Task: estimate the HSE06 hybrid DFT result for SnPt4Sc5 (101) [P4/mmm] (d_slab = 12.8 Å).
Answer: E_vac − EF 3.83 eV

Q: What does HSE06 hybrid DFT give for FeRu2V5 (100) [I4/mmm] (d_slab = 8.3 Å)?
A: The computed bandgap energy is 0.00 eV.

Q: What does DFT (PBEsol) give for Sn-site Bi in a sheet of SnZrS4 (sublattice concentration 1/6)?
A: The substitution energy E_sub is 0.89 eV.

Task: estimate the HSE06 hybrid DFT result for Sr2NiF6 [P-3m1].
Answer: computed bandgap energy 6.48 eV

Task: estimate the HSE06 hybrid DFT result for BiYLaTe (11-20) [R3m] (d_slab = 4.5 Å).
Answer: mean density of states in a window of roughly ±0.2 eV centred on EF 0.565 states/eV per atom

Q: What does DFT (PBEsol) give for the (110) surface of La3ScZn4 [P4/mmm] (4.9 Å film)?
A: The computed bandgap energy is 0.00 eV.

Q: What does BEEF-vdW give for a (100) film of SrInP (about 7 Å thick (on the ordered crystal's own axes), with Ca for the outermost Sr)?
A: The E_vac − EF is 4.22 eV.

Task: estimate the DFT (PBEsol) result for the (100) surface of Ni3In [I4/mmm] (5.7 Å film) (remark: doubtful: the average over energy may be far from the value at the Fermi level itself, and can even change the other way).
Answer: mean density of states in a window of roughly ±0.2 eV centred on EF 1.542 states/eV per atom

Q: What does vdW-DF-cx give for P-site As in ordered Mg0.5Hg0.5SnP2 [I-4] (sublattice concentration 1/16)?
A: The computed maximum bandgap in the neighbourhood of the Fermi energy is 0.595 eV and the computed energy gap between occupied and unoccupied states is 0.595 eV.

Task: estimate the DFT (PBEsol) result for Ga2In2N3As [P3m1].
Answer: lowest optical-branch frequency at the BZ center (negative for an imaginary mode) 46.57 cm⁻¹

Task: estimate the DFT (PBEsol) result for a neutral Ti-site vacancy (12-fold site) in V8Ti5 [R-3m] (supercell of 52 atoms, under titanium-rich conditions).
Answer: E_f 1.88 eV

Q: What does r2SCAN meta-GGA give for a neutral Zr-site vacancy in AgAu6Zr [C2/m] (32 atoms per supercell, pure elements as reference)?
A: The E_f is 2.67 eV.

Task: estimate the r2SCAN meta-GGA result for FeRu3Sc4 (100) [I4/mmm] (d_slab = 8.9 Å) (remark: doubtful).
Answer: spin polarization near EF -22.54 %

Q: What does N12 give for Pd4WV (101) [P4/mmm] (d_slab = 10.6 Å)?
A: The mean density of states in a window of roughly ±0.2 eV centred on EF is 1.000 states/eV per atom, the spin polarization near EF is -1.33 % and the max. atomic spin moment ms is 0.693 μB.

Q: What does r2SCAN+D3(BJ) give for Cd-site Li in Cd4Pt2Ba [P42/mnm] (sublattice concentration 1/16)?
A: The substitution energy E_sub is -0.08 eV.

Q: What does SevenNet-0 (machine-learned potential) give for ordered Hf0.5Zr0.5N [C2/m]?
A: The average volume per atom is 12.0 Å³/atom.

Q: What does DFT (PBEsol) give for Ga2ZnAu2 (0001) [P-3m1] (d_slab = 10.5 Å) (remark: doubtful: the k-mesh, or the interpolation on it, may be too coarse)?
A: The E_vac − EF is 4.60 eV.

Q: What does HSE06 hybrid DFT give for orthorhombic ruthenium diboride?
A: The mean density of states in a window of roughly ±0.4 eV centred on EF is 0.138 states/eV per atom, the Hill-averaged shear modulus GH is 192.9 GPa, the VRH-averaged elastic modulus E is 480.3 GPa, the Poisson's ratio (Hill) is 0.245, the longitudinal sound velocity vl (polycrystalline) is 8.607 km/s and the aggregate shear-wave velocity VS is 5.005 km/s.
In experiments on it, the Young's modulus is 366 GPa (polycrystal, nanoindentation).

Q: What does HSE06 hybrid DFT give for AlIn2Sc3 [P4/mmm]?
A: The mean density of states in a window of roughly ±0.4 eV centred on EF is 0.587 states/eV per atom.

Q: What does r2SCAN+D3(BJ) give for Ba-site Rb (5-fold site) in Al6Ba5 [P-6m2] (sublattice concentration 1/15)?
A: The mean density of states in a window of roughly ±0.4 eV centred on EF is 0.608 states/eV per atom.

Task: estimate the r2SCAN meta-GGA result for Al substituting for Co in CoPtO4 [I41md] (1 in 4).
Answer: a 6.244 Å, length of lattice vector c 5.998 Å, ⟨d⟩ from the doped site to its 6 NNs 1.889 Å and per-atom volume change ΔV/V0 0.356 %

Task: estimate the r2SCAN meta-GGA result for AuV2 [Fmmm].
Answer: bulk modulus B 197 GPa

Q: What does DFT (PBEsol) give for the (11-20) surface of Cd2Zn2S3Se [R3m] (8.0 Å film)?
A: The IP is 5.92 eV.

Q: What does r2SCAN meta-GGA give for Co3Ti2Sc [P4/mmm]?
A: The net spin moment is 0.34 μ_B/atom.

Q: What does DFT (PBEsol) give for MnPd4 [I4/m] (remark: not the ground state)?
A: The a is 6.083 Å, the length of lattice vector c is 3.906 Å, the density ρ is 11.04 g cm⁻³, the average nearest-neighbor distance ⟨dNN⟩ is 2.716 Å and the minimum interatomic distance is 2.716 Å.

Task: estimate the DFT-LDA result for PdBa2O3 (001) [Immm] (d_slab = 6.6 Å).
Answer: mean density of states in a window of roughly ±0.2 eV centred on EF 0.181 states/eV per atom

Q: What does HSE06 hybrid DFT give for V2Nb2C3 [C2/m]?
A: The mean density of states in a window of roughly ±0.2 eV centred on EF is 0.385 states/eV per atom.

Task: estimate the r2SCAN+D3(BJ)-ATM+SOC result for the (100) surface of Ag8In3 [C2/m] (13.5 Å film).
Answer: computed bandgap energy 0.00 eV

Task: estimate the r2SCAN meta-GGA result for a neutral Te-site vacancy (next to 1 Ca, 3 Pb and 2 Sn) in SnPb2CaTe4 [P2/m] (32-atom supercell).
Answer: average outward displacement of the defect's nearest neighbors -0.125 Å and maximum displacement of a host atom from its unrelaxed position 0.511 Å

Task: estimate the DFT (PBEsol) result for Sr8Pd5Au [I-4].
Answer: elastic constant C33 72.17 GPa, elastic constant C44 10.19 GPa and Poisson's ratio (Hill) 0.321

Q: What does HSE06 hybrid DFT give for a thin film exposing the (100) face of Ni3Ru4 (approx. thickness: 8 Å, orientation: {221} (parent cubic basis), substitution: Rh for outermost Ru)?
A: The mean density of states in a window of roughly ±0.2 eV centred on EF is 0.861 states/eV per atom.

Q: What does r2SCAN meta-GGA give for Ga-site Se in hexagonal GaYO3 [P63cm] (sublattice concentration 1/6) (remark: doubtful: differences from other cells or methods may come from unequal k-meshes, smearings or other settings)?
A: The max. atomic spin moment ms is 0.230 μB.